compound  space group  case  method  remark  result  experiment
HfZrV2Se8  P2/m, no. 10  -  r2SCAN+D3(BJ)  doubtful: the cells may be in different spin or electronic states, so their differences needn't come from the stated change  D(E) averaged from about 0.4 eV below to about 0.4 eV above E_F 0.412 states/eV per atom; near-E_F spin polarization 71.15 %; largest single-site spin moment (m_max) 1.465 Bohr magnetons  -
Hf2Ti2NbN5  R-3m, no. 166  biaxially strained by +2.4% in the (0001) plane  DFT (PBEsol)  -  D(E) averaged from about 0.2 eV below to about 0.2 eV above E_F 0.377 states/eV per atom; strain energy per atom 17.95 meV/atom; half-trace of the in-plane stress tensor (compression negative) 11.05 GPa  -
TaNb5Co4Ni2  Imm2, no. 44  -  DFT (PBEsol)  -  D(E) averaged from about 0.4 eV below to about 0.4 eV above E_F 1.026 states/eV per atom; near-E_F spin polarization 0.74 %; largest single-site spin moment (m_max) 0.128 Bohr magnetons  -
In2Pb5  R-3m, no. 166  -  DFT (PBEsol)  -  D(E) averaged from about 0.2 eV below to about 0.2 eV above E_F 0.524 states/eV per atom  -
C10H10Cl4N2Pt  C2/m, no. 12  at 1.5 GPa  rVV10  -  CBM effective mass 2.43 m₀  -
In3Al4P4As3  R3m, no. 160  -  DFT (PBEsol)  -  E_form -0.34 eV per atom  -
Au3Ag4Cu2In3  P3m1  -  DFT (PBEsol)  -  E_form 0.05 eV per atom  -
SrAl2P2  P6_3/mmc, no. 194  -  PET-OMAD-S+D3(BJ) (machine-learned potential)  -  lowest ω_opt(Γ) (< 0 if imaginary) 55.37 1/cm  -
PbGeBr4  P2/m, no. 10  -  r2SCAN+rVV10  -  d_min(Pb–any atom) 3.023 angstrom  -
Nb3VCo2Si4  C2  -  r2SCAN meta-GGA  -  mass density 6.809 g cm⁻³; mean nearest-neighbour (NN) spacing 2.370 angstrom; lattice parameter a 6.140 angstrom; lattice parameter b 7.659 angstrom; lattice parameter c 6.134 angstrom; lattice angle β of the conventional cell 108.8 degrees  -
Al2HfVN4  R3m, no. 160  -  PBEsol+DMFT  -  maximum PM-phase persistent d-shell moment 0.484 Bohr magnetons; largest instantaneous d-shell moment m_inst 1.814 Bohr magnetons; quasiparticle mass enhancement 1/Z 1.562  -
AgAuGa2Se4  I-4  +0.75% uniaxial strain along [100]  SevenNet-l3i5 (machine-learned potential)  -  strain energy per atom 0.115 meV/atom; uniaxial tensile stress (negative in compression) 0.212 GPa  -
Cu2GeTe3  Imm2, no. 44  -  HSE06 hybrid DFT  -  computed E_g 0.00 eV  -
TaPtGe  Pnma, no. 62  -  r2SCAN+SOC  -  D(E) averaged from about 0.4 eV below to about 0.4 eV above E_F 0.487 states/eV per atom  -
KZn4As3  P4/mmm, no. 123  -  HSE06 hybrid DFT  -  E_form -0.39 eV per atom  -
Hf2SSe3  P3m1  -3% biaxial strain in the (0001) plane, other dimensions held  HSE06 hybrid DFT  -  computed minimum direct band gap 1.874 eV  unstrained Hf2SSe3 (alloy, P-3m1): band gap 1.35 eV (300 K, optical absorption edge)